Simulation summary

With DFT (LDA), we obtain for rhombohedral HgZnSe2 (R3m) ((11-20) biaxial strain, ε = +1.6%) a strain energy per atom of 3.744 meV atom⁻¹ and an average in-plane normal stress (+ tensile, − compressive) of 1.583 GPa.
With DFT (LDA), we obtain for tetragonal Ba2ZrSnO6 (P4/mmm) a V/N of 13.9 Å³/atom.
With PBE+D4, we obtain for In2Ga2SSe3 (P3m1) (-2% biaxial strain in the (0001) plane) a strain energy per atom of 6.640 meV atom⁻¹ and an average in-plane normal stress (+ tensile, − compressive) of -2.143 GPa.
With SevenNet-l3i5+D3(BJ) (machine-learned potential), we obtain for gray arsenic (-1.2% axial strain in the [1-100] direction) a lowest Γ-point phonon frequency excluding acoustic modes (imaginary reported as negative) of 170.2 1/cm.
Calculations on Al3GaAs4 (P-43m) (-1.5% biaxial strain in the (111) plane) with PBE+D3(BJ) yield a V/N of 22.3 Å³/atom.
With DFT-PBE, we obtain for trigonal MgZn7S8 (P3m1) a calculated minimum direct energy gap of 2.186 eV.
With PBE0, we obtain for TiSi3O8 (C2/m) (on the lattice of GeSi3O8) a calculated band-gap energy of 4.39 eV.
As measured, Al2O3 (R-3c) at ambient pressure has a volume of 8.47 Å³/atom (diffraction). With rigid-ion Morse (force field), we obtain for α-Al2O3 (R-3c) (at 10 GPa) a V/N of 8.1 Å³/atom.